DFT results

Formula & Symmetry & Method & V/N [Å³/atom] & lab value \\
\hline
orthorhombic Cs$_2$SnS$_3$ (cesium tin sulfide) & Cmcm, No. 63 & r²SCAN+rVV10 & 33.2 & - \\
F$_{2}$I$_{2}$Ir & No. 65 & optB86b-vdW & 20.3 & - \\
rhombohedral Ba$_2$Sr$_2$Ti$_3$GeO$_{12}$ & R$\bar{3}$m, No. 166 & DFT (r2SCAN) & 12.9 & - \\
cubic Li$_2$ZnSn intermetallic & F$\bar{4}$3m, No. 216 & r²SCAN+rVV10 & 16.7 & Li2ZnSn (Fm-3m): volume = 18.38 Å³/atom (diffraction) \\
tetragonal Lu$_2$Ni$_2$Pb intermetallic & I4$_1$/amd, No. 141 & r²SCAN+rVV10 & 19.3 & - \\
orthorhombic Pd$_3$In intermetallic & Pmmn, No. 59 & DFT (LDA) & 15.2 & - \\
tetragonal LaBiOS$_2$ & - & rev-vdW-DF2 & 22.8 & - \\
Cs2PbF6 & Fm-3m & DFT (r2SCAN) & 21.9 & - \\
hexagonal WS$_2$ (tungsten sulfide) & P6$_3$/mmc, No. 194 & HSE06+D3 & 16.8 & volume = 17.68 Å³/atom (diffraction) \\
orthorhombic HfNbB$_3$ (hafnium niobium boride) & Cmcm, No. 63 & r²SCAN+rVV10 & 10.4 & - \\
MgPtGa & Pnma & DFT (r2SCAN) & 16.8 & - \\
monoclinic ReOBr$_2$ & C2/m, No. 12 & optB86b-vdW & 21.1 & - \\
orthorhombic NbW intermetallic & Cmmm, No. 65 & DFT (r2SCAN) & 16.9 & - \\
cubic ordered Cs$_{0.75}$K$_{0.25}$I & Pm$\bar{3}$m, No. 221 & r²SCAN+rVV10 & 53.9 & - \\
trigonal YNiF$_7$ (yttrium nickel fluoride) & P312, No. 149 & r²SCAN+U & 14.3 & - \\
cubic Ba$_2$FeTaO$_6$ (barium iron tantalum oxide) & Fm$\bar{3}$m, No. 225 & DFT (r2SCAN) & 13.4 & - \\
cubic Ta$_6$PdAl intermetallic & Pm$\bar{3}$, No. 200 & r²SCAN+rVV10 & 17.1 & - \\
monoclinic NaCu$_3$Se$_2$ (sodium copper selenide) & C2/m, No. 12 & r²SCAN+rVV10 & 17.5 & - \\
monoclinic Ti$_2$CN & C2/m, No. 12 & DFT (r2SCAN) & 9.8 & - \\
hexagonal CaB$_2$C$_6$ & P6/mmm, No. 191 & r²SCAN+rVV10 & 11.4 & - \\
Pd2AgSn & Fm-3m & DFT (r2SCAN) & 16.7 & - \\
LiSrGaH6 & P-31c & r²SCAN+rVV10 & 11.3 & - \\
hexagonal Ba$_2$CaBr$_3$Cl$_3$ & P$\bar{6}$2m, No. 189 & r²SCAN+rVV10 & 28.7 & - \\
hexagonal SrRh$_4$Ge$_6$ (strontium rhodium germanide) & P$\bar{6}$m2, No. 187 & DFT-PBEsol & 16.5 & - \\